crystal, symmetry, system, method, remark, result, observed
C₄Ta₂V₃, No. 12, -, LDA, -, density 10.15 g/cm³; energy above competing phases 82 meV/atom; states at Fermi level 0.42 per eV per atom, -
Cu2HgSnSe2S2, C2, interstitial H, a hydrogen-like model (on r²SCAN's band mass), a hydrogen-like estimate, "defect's donor level, below the conduction-band bottom 0.00 eV; defect's deepest level, from the nearer band edge 0.00 eV", -
Cu3Ga3Te4Se2, C2, Co on Cu's site, "r²SCAN+rVV10, against HSE06's band edges", -, "defect's donor level, below the conduction-band bottom 0.89 eV; defect's deepest level, from the nearer band edge 0.42 eV; peak of the defect's emission 0.79 eV; defect's classical barrier to capture 1.69 eV", -
LiDyW2O8, P2/c, -, r²SCAN+rVV10, -, volume 11.9 Å³ per atom, -
Cu₂Si₂Sr, No. 139, (102) facet, r2SCAN, -, surface energy 1.07 J/m², -
Ga2SnTe, I-42d, -, HSE06+D3, -, formation energy -0.15 eV per atom, -
γ-N₄Si₃, No. 227, -, HSE06, -, formation energy -1.05 eV per atom, "formation enthalpy = -776 kJ/mol (powder, oxide melt drop solution calorimetry)"
AlFe₆Ge, No. 123, -, r2SCAN, -, net magnetic moment 1.88 μB per atom, -
CY₃, No. 71, (011) facet, r²SCAN+D4, -, work function 2.94 eV, -
WO2Cl2, Pmc21, -, r²SCAN+D4, -, formation energy -1.80 eV per atom, WO2Cl2 (Immm): formation enthalpy = -780.3 kJ/mol (298.15 K)
ThCr2Si2-type Co₂Si₂Sr, No. 139, -, PBEsol, -, density 5.46 g/cm³; energy above competing phases 18 meV/atom; states at Fermi level 0.38 per eV per atom, -
Cu₈HfMg₃, No. 156, -, r2SCAN, -, bulk modulus 117 GPa, -
IrMgRh₂, No. 44, -, r2SCAN, -, volume 14.2 Å³ per atom, -
Cd₈HgMg₁₅Se₁₆Te₈, No. 1, (11-1) facet, r2SCAN, -, surface energy 0.36 J/m², -
Ruddlesden-Popper Ca₃O₇Ru₂, -, -, r²SCAN+U, -, density 4.91 g/cm³; energy above competing phases -3 meV/atom, -
N₁₆RhY₇Zr₈, No. 2, -, r2SCAN, -, formation energy -1.83 eV per atom, -